Li4Sr4As3P (Pm) by HSE -> calculated direct gap Eg,dir 1.780 eV, mh* (harmonic average over directions) 0.333 m0
MgSc2Rh (P4/mmm) by DFT-LDA (remark: doubtful: it includes the strain energy of another functional's geometry) -> enthalpy of formation -0.51 eV per atom
Pb5C2Ge3 (R3m, #160) by PET-OMAD-S (machine-learned potential) -> min. optical phonon freq. at Γ (imag. as negative) 17.59 1/cm
Ga2AlAs3 (I-4m2, #119), +1.2% biaxial strain parallel to (001) by PET-OMat-S (machine-learned potential) -> energy relative to the unstrained structure 2.244 meV atom⁻¹, mean in-plane normal stress in the tension-positive convention 1.225 GPa
TiPt2S5Se (Cm, #8), uniaxially strained by +1.5% along [100], zero transverse strain by r2SCAN+D3(BJ) -> energy relative to the unstrained structure 0.416 meV atom⁻¹, uniaxial stress (tension positive) 0.619 GPa
AsN9 (R-3, #148), in the unit cell of SbN9 by HSE06+D3 -> average electron effective mass 6.88 m0
KBaHgSb (P4/nmm, #129) by N12-SX (remark: doubtful: it includes the strain energy of another functional's geometry) -> total-energy difference E − E(ordered F-43m) 3.762 meV atom⁻¹
K2CdGeSe3S (Cmm2) by HSE -> atomic volume 27.6 Å^3/atom
Nb16CuPt (Cmmm), +0.8% biaxial strain in the (010) plane by HISS+SOC -> calculated band-gap energy 0.00 eV
SnSi3C2Ge2 (Cm, #8), external pressure of 1.5 GPa by GGA-PBEsol -> atomic volume 15.7 Å^3/atom
Zr3GaC (Cmcm, #63) by HSE -> calculated band-gap energy 0.00 eV
CrCo3S4 (P-43m), +1% biaxial strain in the (001) plane by optB88-vdW (remark: doubtful: the average over energy may be far from the value at the Fermi level itself, and can even change the other way) -> density of states within about 0.2 eV of the Fermi energy 0.958 states/eV per atom
Cs2NaNbOF5 (I4mm, #107), +1% [110] uniaxial strain by LAK -> density of states within about 0.2 eV of the Fermi energy 0.547 states/eV per atom
V4InAlC2 (P-6m2, #187) by r²SCAN -> a 2.951 angstrom, c 13.33 angstrom, mass density 6.108 g/cc, avg. NN distance rNN 2.219 angstrom, minimum first-shell distance around C 2.015 angstrom, distance from C to its farthest first-shell neighbor 2.028 angstrom
Co4Ag3Al (Cm, #8), FM by optB88-vdW -> net magnetic moment μ 0.72 μ_B/atom
SrLaVO4 (Cmcm, #63) by OFR2 (remark: doubtful: it includes the strain energy of another functional's geometry) -> enthalpy of formation -3.06 eV per atom
RbYIn2I6 (R3, #146) by GGA-PBEsol (remark: doubtful) -> average electron effective mass 1.76 m0
IrNiAg3Pt2 (Cm), on the lattice of IrNiCu2Ag3 by HSE12 -> density of states within about 0.2 eV of the Fermi energy 0.325 states/eV per atom, near-EF spin polarization -19.93 %, maximum spin magnetic moment on a single atom 0.958 Bohr magnetons
germanium selenide (I4/mmm, #139) by rev-vdW-DF2 -> atomic volume 22.4 Å^3/atom; vs experimental value: GeSe (Pnma): volume 22.57 Å³/atom (diffraction)
Ba3HfZr2Sb6 (C2/m, #12) by HISS -> calculated band-gap energy 0.00 eV
Mn4Fe2GeSi (P-4m2, #115), -2.4% biaxial strain parallel to (001) by PBEsol+DMFT -> maximum PM-phase persistent d-shell moment 2.395 Bohr magnetons, largest equal-time local magnetic moment of any d shell 2.813 Bohr magnetons
Cu6CoNi (P-6m2, #187) by DFT-LDA -> net magnetic moment μ 0.19 μ_B/atom
MgCoCuZn (Pmmm), on the lattice of MgRhCuZn by optPBE-vdW -> net magnetic moment μ 0.18 μ_B/atom
C7H8N4Te (P21) by r2SCAN+D3(BJ) -> Te-site bond distance averaged over the first neighbor shell 2.061 angstrom
LiAlSnSe4 (I-4, #82) by EV93 -> 193 nm extinction coefficient 1.776, long-wavelength refractive index n∞ averaged over polarisation directions 2.333, extraordinary minus ordinary refractive index 0.102
Fe5Co2 (C2/m, #12) by MACE-MPA-0 (machine-learned potential) -> min. optical phonon freq. at Γ (imag. as negative) 155.3 1/cm
PbSiAs2 (I-42d, #122) by r²SCAN -> atomic volume 25.2 Å^3/atom
Zr3Ga2 (P4/mbm) by HSE -> enthalpy of formation -0.61 eV per atom
Cr4Co8Sn3Si (R-3m, #166) by r²SCAN -> atomic volume 12.6 Å^3/atom
Ge2H4O2SSe (Pc, #7) by optB88-vdW (remark: doubtful: it includes the strain energy of another functional's geometry) -> enthalpy of formation -0.29 eV per atom
Co3GeSi (Cmcm, #63) by GGA-PBEsol -> atomic volume 11.7 Å^3/atom
AgSb (Cmcm, #63) by optPBE-vdW -> density of states within about 0.2 eV of the Fermi energy 0.489 states/eV per atom, mean Fermi speed 9.006 10⁵ m/s